Computed values

Task: estimate the r²SCAN ΔSCF on r²SCAN+rVV10 geometries result for a Co atom (in C6H5CoO; bonded to 6 C, and to 2 Ir of the surface) of reacted CoCp(CO)2 (split into C6H5CoO (on Ir) and CO (on Ir)) on 0.25 ML O(fcc)/Ir(111)-(2×2) (coverage 0.98 × 10¹⁴ cm⁻²) (remark: not checked against measurements; other products may be lower; less sure for a transition metal in a compound).
Answer: core-level Co 2p3/2 binding-energy shift (relative to Co bonded to 7 C in gaseous CoCp(CO)2, after adding the adsorbate-free surface's work function) -1.87 eV, initial-state part of the Co 2p3/2 shift (relative to Co bonded to 7 C in gaseous CoCp(CO)2, after adding the adsorbate-free surface's work function) 1.36 eV and final-state (screening) part of the Co 2p3/2 shift (relative to Co bonded to 7 C in gaseous CoCp(CO)2, after adding the adsorbate-free surface's work function) -3.23 eV

Q: What does optB88-vdW//rev-vdW-DF2 give for the reaction Ta(N(CH3)2)3(NH3)* → Ta(N(CH3)2)3* + NH3* on N-terminated ε-TaN(10-11) (remark: the same calculation in rev-vdW-DF2 missed its lab check)?
A: The intrinsic activation energy of the surface step, from the adsorbed reactant is 0.56 eV.

Task: estimate the ωB97M-V/SMD//B3LYP-D4 result for the GeH(GeH3)(OH)-GeH3 + F⁻ reaction in water (Ge-Ge cleavage, Ge cluster model) (3 additional explicit water molecules, 1 M etchant, direct pathway without adduct formation) (remark: this method missed its lab check).
Answer: electronic energy of the entrance-channel complex relative to the separated-reactant asymptote -42.9 kJ mol⁻¹, electronic energy of the first transition state relative to the separated reactants (Ge-F forms and Ge-Ge breaks) 47.6 kJ/mol, Eel(INT, bond broken, new group on the center) − Eel(separated reactants) 42.7 kJ mol⁻¹, electronic energy change from the isolated reactants to transition state 2 (hydrogen transfer) 84.5 kJ mol⁻¹ and electronic energy of the product complex relative to the isolated reactants -16.5 kJ mol⁻¹

Task: estimate the HSE06 on r²SCAN geometries result for a Zn atom (bonded to 3 O; 3.35 Å from the defect) at an O vacancy holding one H (charge -1; as H on metal; the missing O was bonded to 1 In, 1 Ga and 1 Zn; nearest metals Zn at 1.5 Å, Ga at 1.9 Å, In at 2.2 Å, Zn at 2.7 Å and In at 3.1 Å) in low-density amorphous InGaZnO4 (5.24 g/cm³) (remark: such values missed their lab check; a learned potential made the glass; metals trap two of the electrons, and in HSE06 such forms are almost never as stable as charge +1).
Answer: ⁶⁷Zn quadrupolar coupling constant C_Q 47.1 MHz

Task: estimate the r2SCAN meta-GGA result for interstitial Cu in MgAl2O4 spinel (Fd-3m) (remark: this charge state isn't settled).
Answer: Q_Bader(Cu), q = +3 1.36 e, Q_Bader(Cu), q = +2 1.12 e, Q_Bader(Cu), q = +1 0.61 e and Q_Bader(Cu), q = -1 -0.73 e

Q: What does B2GP-PLYP-D3(BJ)//ωB97X-D3(BJ) give for gaseous AlCl2(Me-amd) (name: dichloro(N,N'-dimethylacetamidinato)aluminium) (remark: not checked against measurements)?
A: The vertical ionization energy is 8.75 eV and the AIE is 8.39 eV.

Q: What does ωB97X-D3(BJ) give for gaseous CuCp(CNMe)⁺ (doublet, cation of: (cyclopentadienyl)(methyl isocyanide)copper)?
A: The shortest centre–ligand Cu–C bond distance is 1.916 Å, the largest Cu–C separation between centre and ligand is 2.280 Å and the carbon–copper–cyclopentadienyl angle is 178 deg.

Q: What does r²SCAN+rVV10 give for an O atom (bonded to H and C, and to Rh of the surface) of intact adsorbed iPrOH on bare Rh(111) (coverage 1.01 per nm²)?
A: The d(O–H) is 0.97 Å, the d(O–C) is 1.46 Å, the d(O–Rh_surf) is 2.22 Å and the vertical distance above the highest heavy atom of the adsorbate-free surface is 2.3 Å.

Q: What does r²SCAN+rVV10 give for antipolar orthorhombic (Pbca) ZrO2 with Ca on 3.12% of the cation sites and Ta on 6.25% of the cation sites (stress-free, one quasi-random Zr29Ta2CaO64 cell)?
A: The mean Bader net atomic charge on tantalum is 3.04 e, the mean Bader net atomic charge on zirconium is 2.69 e, the mean Bader net atomic charge on calcium is 1.58 e and the mean Bader net atomic charge on oxygen is -1.34 e.

Q: What does r2SCAN meta-GGA give for inverse perovskite AlNTi3 (remark: the lattice has imaginary phonons at 295 K in one or more functionals)?
A: The lattice constant a is 4.112 Å.
Experiment gives it a = 4.112 Å (powder).

Task: estimate the r²SCAN+rVV10 result for Pca2₁ HfO2 with 6.25% Ti on the cation sites (coherently strained (111) film, +1% biaxial, disorder represented by one Hf30Ti2O64 quasirandom cell, single ferroelectric domain, 1-axis long, 3-axis parallel to the fluorite-referenced polarization) (remark: not checked against measurements).
Answer: C44 92 GPa, C55 78 GPa and C66 128 GPa

Task: estimate the transition-state theory on r²SCAN+rVV10 result for the reaction C2H3O2* + H* → AcOH at a full inhibitor layer of acetic acid (bound by AcOH + OH* → C2H3O2* + H2O; 3.4 per nm²) on amorphous SiO2 with 4.1 OH/nm² (1.45 nm² surface unit cell) (remark: this method missed its lab check on layers' densities and losses; one patch of a glass that a learned potential made; the slab has a lower form).
Answer: Ea(forward, 250 °C) in the Arrhenius rate law 1.44 eV, forward Arrhenius parameter lg(A/s⁻¹) at 250 °C 13.1, 250 °C rate constant in the forward direction, as log10(k/s⁻¹) -0.8, log10 of the backward rate constant (s⁻¹) at 250 °C 6.4, Arrhenius activation energy for product desorption into the gas phase at 250 °C 0.72 eV and log10(A_des / s⁻¹) for the gaseous product at 250 °C 17.1

Task: estimate the HSE06 hybrid DFT result for interstitial H near the interface of Si0.75Ge0.25 strained to Si(001) (8.3 Å into the Si0.75Ge0.25 from interface 1, 2 Si neighbours at charge +1, 1 Si at charge -1) (remark: one site in one model).
Answer: net spin magnetic moment in charge state +1 0.00 μ_B, distance from the H atom to its nearest bonded neighbor, Si, in the +1 charge state 1.591 Å and IAO atomic charge of H for the defect in charge state +1 -0.13 e

Q: What does LAK on r²SCAN geometries give for interstitial H (charge 0; as H on metal; nearest metals Zn at 1.7 Å, In at 2.1 Å, In at 3.0 Å, In at 3.1 Å and In at 3.2 Å) in amorphous In-Zn-O with In:Zn = 5:1 (remark: not checked against measurements; a learned potential made the glass; the structure isn't a minimum in HSE06; this form is never the stable one in HSE06)?
A: The rms EPR linewidth ΔB_rms (whole pattern, In, Ga and H hyperfine structure) is 23.1 mT, the second-moment width √M2 of the full In, Ga and H ESR hyperfine envelope omitting the nucleus with the largest share of M2 is 12.6 mT and the spin-density participation ratio normalised to a cell of about 170 atoms is 0.030.

Task: estimate the HSE06 (relaxed in HSE06) result for V_O in a-In-Ga-Zn-O (In:Ga:Zn = 5:1:3) (remark: a learned potential made the glass; not checked against measurements; the RPA puts such levels lower in energy; some of its traps are shallow in r2SCAN, and may ionise in a larger cell).
Answer: standard deviation among samples of the (+2/0) adiabatic transition level, each charge's most stable site 0.11 eV

Task: estimate the r2SCAN meta-GGA result for H bound to the Al vacancy in platinum dialuminide (#225) (H coordinated by 1 Pt and 1 Al).
Answer: d_min(H-Pt) 1.74 Å, d_min(H-Al) 1.87 Å and distance from H to the nearest ideal Al lattice site (vacant) 1.21 Å

Task: estimate the transition-state theory on optB88-vdW//r²SCAN+rVV10 result for the reaction Hf(NO3)4 → HfN4O12* (with its ring open) at a full inhibitor layer of acetylacetone (enol) (bound by Hacac → C5H7O2* + ½ H2; 2.7 per nm²), less one molecule per cell, on bare Cu(111) slab (surface cell area 1.48 nm², p = 10 Pa) (remark: not checked against measurements; an upper limit; with estimated vibrations).
Answer: log10 of the site-normalized net reaction rate in s⁻¹ at 150 °C, with competing channels neglected 4.1, log10 of the site-normalized net reaction rate in s⁻¹ at 250 °C, with competing channels neglected 4.0 and log10 of the site-normalized net reaction rate in s⁻¹ at 350 °C, with competing channels neglected 4.0

Q: What does HSE06-D3(BJ)//r²SCAN+rVV10 give for the reaction RuCp2 → Ru(C5H5)* + C5H5* (with further changes of bonds, opening one of the surface's Si-Si bonds; RuCp2 = bis(cyclopentadienyl)ruthenium) on Si(100)-(2×1):H with one H per dimer atom (1.18 nm² surface unit cell) (remark: not checked against measurements; other bonds change too)?
A: The ΔE, separated reactants → adsorbed products is 1.73 eV.

Task: estimate the HSE06 on r²SCAN geometries result for an O atom (neighbours Ga at 1.91 Å (which has 4 O), Ga at 1.96 Å (4 O), Ga at 1.99 Å (4 O); 2.26 Å from the defect) at an O vacancy holding one H (charge 0; as H on metal; the missing O was bonded to 3 Ga; nearest metals Ga at 1.8 Å, Ga at 2.0 Å, Ga at 2.6 Å, Ga at 2.7 Å and Ga at 3.0 Å) in Ga2O3 with an amorphous structure (remark: not checked against measurements; a learned potential made the glass; it may ionize in a larger cell; this form is never the stable one in HSE06).
Answer: isotropic hyperfine interaction constant of the ¹⁷O nucleus -217 MHz, ¹⁷O hyperfine principal value (smallest in magnitude) -204 MHz, oxygen-17 principal hyperfine parameter A of intermediate magnitude -205 MHz and largest-magnitude principal component of the oxygen-17 hyperfine interaction -243 MHz

Task: estimate the r²SCAN+rVV10 result for a neutral Ge atom on Si's site in clean Si(001) 2×1 (surface cell area 2.36 nm²).
Answer: mean Ge-host bond distance (Ge in the 6th atomic layer) 2.39 Å and mean length of the Ge atom's bonds to the host (in the ninth atomic layer) 2.39 Å

Q: What does B3LYP-D4/C-PCM with no outer waters give for [SiO(C6H4O2)(OH)2]²⁻ in aqueous solution (tetrahedral, singlet, ligand bound by 1 phenolic O; ligand, in any protonation state: catecholate)?
A: The bond length r(O-H) at the H bearing the most positive charge is 0.968 Å, the ZPVE is 311.0 kJ mol⁻¹ and the coordination number of the Si center is 4.

Q: What does ωB97M-V//ωB97X-D3(BJ) give for the gas-phase reaction Si(CH3)3(NHSi(CH3)3) + SiH(OSiH3)3 → SiH(CH3)3 + Si(CH3)3(NHSi(OSiH3)3) (second reactant: a molecular model of a hydride; surface modeled: silica)?
A: The Eckart tunnelling factor κ at 100 °C for the highest TS is 1, the Eckart tunnelling factor κ at 200 °C for the highest TS is 1, the Eckart tunnelling factor κ at 300 °C for the highest TS is 1 and the Eckart tunnelling factor κ at 400 °C for the highest TS is 1.

Q: What does PBEsol + Landauer transport give for the bcc Mo(001) / 6.7 Cl atoms per nm² / bcc Mo(001) junction (listed from the bottom up, close-packed rows parallel) (remark: the same calculation in r2SCAN missed its lab check on sharp joins of pure metals; an idealized interface)?
A: The area-normalized resistance is 1.19 fΩ m², the average reflection probability R is 60.4 % and the area-normalised Landauer conductance, G/A is 0.5052 ×10¹⁵ S/m².

Task: estimate the DFT (PBEsol) result for carbon atoms randomly occupying silicon lattice sites in nickel disilicide (#225) (18% of Si sites, equivalent to 12.1 per 100 total lattice sites) (remark: the lattice partly rebuilt itself on relaxing; a cell changed shape, which a film might not allow; not fully relaxed).
Answer: RMS atomic displacement from lattice sites 0.67 Å and largest principal strain against the perfect crystal at equal volume (in any cell, uncertain by up to 2 points) 5.0 %